{"compound": "Ta2CrC3", "space_group": "P-3m1", "system": "substitutional Nb impurity at the Cr site, 1/8 substitution", "method": "r²SCAN", "D(E) averaged from about 0.4 eV below to about 0.4 eV above E_F [states/eV per atom]": 0.273, "spin polarization P close to the Fermi level [%]": 0.12, "net spin magnetic moment per cell [Bohr magnetons]": 16.62, "largest local spin magnetic moment μ_spin [Bohr magnetons]": 2.371}
{"compound": "ZrSb", "space_group": "Cmcm", "system": "neutral H interstitial, 36 atoms/cell", "method": "r²SCAN", "D(E) averaged from about 0.4 eV below to about 0.4 eV above E_F [states/eV per atom]": 0.515}
{"compound": "rutile iridium dioxide", "system": "substitutional Lu impurity at the Ir site, 1/8 substitution", "method": "r²SCAN", "D(E) averaged from about 0.4 eV below to about 0.4 eV above E_F [states/eV per atom]": 0.500}
{"compound": "PuNiGa", "space_group": "P31m", "method": "PBEsol", "remark": "not the ground state", "D(E) averaged from about 0.4 eV below to about 0.4 eV above E_F [states/eV per atom]": 2.189, "spin polarization P close to the Fermi level [%]": 73.57, "largest local spin magnetic moment μ_spin [Bohr magnetons]": 4.587}
{"compound": "OsRuFe2P4", "space_group": "Pm", "method": "r2SCAN+rVV10", "D(E) averaged from about 0.4 eV below to about 0.4 eV above E_F [states/eV per atom]": 0.373, "spin polarization P close to the Fermi level [%]": -7.99, "largest local spin magnetic moment μ_spin [Bohr magnetons]": 0.516}
{"compound": "Ta3W3Mo2", "space_group": "P-1", "system": "neutral Mo-on-Ta antisite defect (next to 8 W), 32 atoms/cell", "method": "BEEF-vdW", "D(E) averaged from about 0.4 eV below to about 0.4 eV above E_F [states/eV per atom]": 0.504}
{"compound": "ordered Al0.375In0.625P", "space_group": "C2/m", "method": "PBEsol", "D(E) averaged from about 0.4 eV below to about 0.4 eV above E_F [states/eV per atom]": 0.281}
{"compound": "Al5N4As", "space_group": "Cm", "system": "substitutional C impurity at the N site (site 1 of 2), 1/12 substitution", "method": "HISS", "D(E) averaged from about 0.4 eV below to about 0.4 eV above E_F [states/eV per atom]": 0.025}
{"compound": "Cr5BSi3", "space_group": "P63/mcm", "method": "PBEsol", "D(E) averaged from about 0.4 eV below to about 0.4 eV above E_F [states/eV per atom]": 0.992, "spin polarization P close to the Fermi level [%]": -1.79, "largest local spin magnetic moment μ_spin [Bohr magnetons]": 0.358}
{"compound": "Ag12InSn3", "space_group": "P4/mmm", "system": "neutral Ag vacancy defect (site 2 of 5), 32 atoms/cell", "method": "TM", "D(E) averaged from about 0.4 eV below to about 0.4 eV above E_F [states/eV per atom]": 0.350}
{"compound": "SrIr2SnSb", "space_group": "P4/nmm", "method": "optB88-vdW", "D(E) averaged from about 0.4 eV below to about 0.4 eV above E_F [states/eV per atom]": 0.599}
{"compound": "Sr2Rh4ZnSn3", "space_group": "P-4m2", "system": "neutral Zn-on-Sn antisite defect (4-fold site), 30 atoms/cell", "method": "WC", "D(E) averaged from about 0.4 eV below to about 0.4 eV above E_F [states/eV per atom]": 0.459}
{"compound": "NbW4Si10", "space_group": "I4/mmm", "method": "r²SCAN", "D(E) averaged from about 0.4 eV below to about 0.4 eV above E_F [states/eV per atom]": 0.169}
{"compound": "Ti3GaC", "space_group": "Pm-3m", "method": "r2SCAN+SOC", "D(E) averaged from about 0.4 eV below to about 0.4 eV above E_F [states/eV per atom]": 0.629}
{"compound": "ZrTaAlC", "space_group": "P63mc", "system": "O substituting for C, 25% O", "method": "HSE12s", "D(E) averaged from about 0.4 eV below to about 0.4 eV above E_F [states/eV per atom]": 0.263}
{"compound": "YCo4Al", "space_group": "P-6m2", "method": "r2SCAN+rVV10", "D(E) averaged from about 0.4 eV below to about 0.4 eV above E_F [states/eV per atom]": 0.759, "spin polarization P close to the Fermi level [%]": -49.26, "largest local spin magnetic moment μ_spin [Bohr magnetons]": 1.798, "measured": "YCo4Al (alloy, P6/mmm): ordered moment = 1.5 μB (for Co, 2 K, powder neutron diffraction)"}
{"compound": "Ti", "space_group": "P6/mmm", "system": "Pd substituting for Ti (11-fold site), 1 in 36", "method": "r²SCAN", "D(E) averaged from about 0.4 eV below to about 0.4 eV above E_F [states/eV per atom]": 1.090}
{"compound": "Ca3Ir2B", "space_group": "C2/c", "system": "neutral B vacancy, 24-atom cell", "method": "r²SCAN", "D(E) averaged from about 0.4 eV below to about 0.4 eV above E_F [states/eV per atom]": 0.421}
{"compound": "Sr2Rh4Sn3Sb", "space_group": "P-4m2", "method": "r2SCAN+SOC", "D(E) averaged from about 0.4 eV below to about 0.4 eV above E_F [states/eV per atom]": 0.531}
{"compound": "VPdS2", "space_group": "P-6m2", "system": "neutral S vacancy defect, 36 atoms/cell", "method": "HSE06", "D(E) averaged from about 0.4 eV below to about 0.4 eV above E_F [states/eV per atom]": 0.388}
{"compound": "La3Al2O7", "space_group": "I4/mmm", "method": "r²SCAN", "D(E) averaged from about 0.4 eV below to about 0.4 eV above E_F [states/eV per atom]": 0.182}
{"compound": "CaCu6O8", "space_group": "Fm-3m", "system": "neutral O vacancy, 30-atom cell", "method": "LDA", "D(E) averaged from about 0.4 eV below to about 0.4 eV above E_F [states/eV per atom]": 0.512}
{"compound": "Rh4Sn3As", "space_group": "Pm", "system": "substitutional Ni impurity at the Rh site (next to 1 As, 2 Rh and 5 Sn), 1/16 substitution", "method": "AM05", "D(E) averaged from about 0.4 eV below to about 0.4 eV above E_F [states/eV per atom]": 0.432}
{"compound": "Cr23C6", "space_group": "Fm-3m", "system": "substitutional W impurity at the Cr site (12-fold site), 1/23 substitution", "method": "r²SCAN", "D(E) averaged from about 0.4 eV below to about 0.4 eV above E_F [states/eV per atom]": 0.790}
{"compound": "Fe5Ge3", "space_group": "P63/mcm", "system": "Al substituting for Ge, 1 in 12", "method": "HSEsol", "remark": "doubtful: the cell isn't fully relaxed", "D(E) averaged from about 0.4 eV below to about 0.4 eV above E_F [states/eV per atom]": 0.299, "spin polarization P close to the Fermi level [%]": -18.58, "net spin magnetic moment per cell [Bohr magnetons]": 52.81, "largest local spin magnetic moment μ_spin [Bohr magnetons]": 3.159}
{"compound": "ZnGa5O8", "space_group": "I-4m2", "system": "neutral H interstitial, 28-atom cell", "method": "r²SCAN", "D(E) averaged from about 0.4 eV below to about 0.4 eV above E_F [states/eV per atom]": 0.046}
{"compound": "Nb3B4", "space_group": "C2/m", "system": "substitutional Na impurity at the Nb site (12-fold site), 1/15 substitution", "method": "PBEsol", "D(E) averaged from about 0.4 eV below to about 0.4 eV above E_F [states/eV per atom]": 0.225}
{"compound": "Mg3TiTa3N8", "space_group": "R-3m", "system": "neutral N vacancy defect (6-fold site), 30 atoms/cell", "method": "r2SCAN+SOC", "D(E) averaged from about 0.4 eV below to about 0.4 eV above E_F [states/eV per atom]": 0.196}
{"compound": "Z-phase NbCrN", "system": "substitutional Sn impurity at the Cr site, 1/8 substitution", "method": "rev-vdW-DF2", "D(E) averaged from about 0.4 eV below to about 0.4 eV above E_F [states/eV per atom]": 0.467}
{"compound": "Hf5NbN6", "space_group": "P-6m2", "system": "O substituting for N (site 3 of 3), 1 in 24", "method": "HSE06", "D(E) averaged from about 0.4 eV below to about 0.4 eV above E_F [states/eV per atom]": 0.205}
{"compound": "ε-iron", "system": "Rh substitutional, 1/36 substitution", "method": "PBEsol", "remark": "doubtful", "D(E) averaged from about 0.4 eV below to about 0.4 eV above E_F [states/eV per atom]": 1.232, "spin polarization P close to the Fermi level [%]": 0.49, "largest local spin magnetic moment μ_spin [Bohr magnetons]": 0.848}
{"compound": "MnPd5", "space_group": "Amm2", "method": "vdW-DF-cx", "D(E) averaged from about 0.4 eV below to about 0.4 eV above E_F [states/eV per atom]": 1.232, "largest local spin magnetic moment μ_spin [Bohr magnetons]": 3.783}